rVV10 gives beta-GaSe in P63/mmc (-1.5% axial strain in the [1-100] direction) an average volume per atom of 25.5 Å3/atom. Measurements on unstrained GaSe (P63/mmc) find a volume of 24.24 Å³/atom (diffraction).
PBEsol+D3(BJ) gives orthorhombic Ca2C3 in Pnnm an average volume per atom of 16.1 Å3/atom.
r²SCAN+rVV10 gives cubic MgZnGe in F-43m an average volume per atom of 18.3 Å3/atom.
Stillinger-Weber (force field) predicts that trigonal CdZn2Se3 in P3m1 has an average volume per atom of 24.3 Å3/atom.
r2SCAN gives rhombohedral NaIF6 in R-3 an average volume per atom of 15.9 Å3/atom.
PBEsol gives CdHg5S2Se4 in P1 (-1% biaxial strain in the (001) plane) an average volume per atom of 27.2 Å3/atom.
PBEsol predicts that CuPt-ordered InAlP2 in R3m (at 1 GPa) has an average volume per atom of 22.5 Å3/atom.
PET-OMat-S (machine-learned potential) predicts that trigonal Cd3Hg3S4Te2 in P3m1 has an average volume per atom of 29.7 Å3/atom.
PET-OMat-S (machine-learned potential) gives trigonal Ti2AgAl3 in P3m1 an average volume per atom of 17.0 Å3/atom.
SevenNet-l3i5 (machine-learned potential) predicts that KMg2Cd2As3 in R-3m has an average volume per atom of 26.6 Å3/atom.
r2SCAN gives VMo2SiC4 in P3m1 an average volume per atom of 11.8 Å3/atom.
HISS gives monoclinic Au3Sn6BiSb2 in C2/m (+1.5% axial strain in the [001] direction) an average volume per atom of 25.8 Å3/atom.
PBEsol predicts that orthorhombic CaSO4 in Pmn21 has an average volume per atom of 12.7 Å3/atom. In experiments on CaSO4 (Cmcm), the volume is 12.63 Å³/atom (diffraction).
PBEsol predicts that orthorhombic Al5PAs4 in Imm2 has an average volume per atom of 22.4 Å3/atom.
PET-MAD-S 1.6 (machine-learned potential) predicts that orthorhombic HfV3C2N2 in Pmmm has an average volume per atom of 9.8 Å3/atom.
r²SCAN+rVV10 gives AgCuCdGeS4 in I-4 an average volume per atom of 21.0 Å3/atom.
TM gives cubic CoNi7 in Fm-3m an average volume per atom of 10.4 Å3/atom.
GFN1-xTB (tight binding) predicts that fluorite-type NiSi2 (under biaxial strain of +1.5% in the (110) plane) has an average volume per atom of 15.1 Å3/atom. When unstrained NiSi2 (Fm-3m) is measured, the volume is 13.17 Å³/atom (diffraction).
PBEsol gives tetragonal WPtCu in P4/nmm an average volume per atom of 14.0 Å3/atom.
PBEsol gives tetragonal NbRh2Hg in I4/mmm (under biaxial strain of -2% in the (001) plane) an average volume per atom of 15.4 Å3/atom.
PBEsol predicts that monoclinic Pb2ZnSn3Se6 in C2/m has an average volume per atom of 26.1 Å3/atom.
r2SCAN gives ScTaO4 in C2/c an average volume per atom of 11.0 Å3/atom.
LDA predicts that tetragonal CoSb2 in I4/mcm has an average volume per atom of 18.6 Å3/atom.
PET-OMat-S (machine-learned potential) gives rhombohedral InGa4Sb2As3 in R3m an average volume per atom of 27.5 Å3/atom.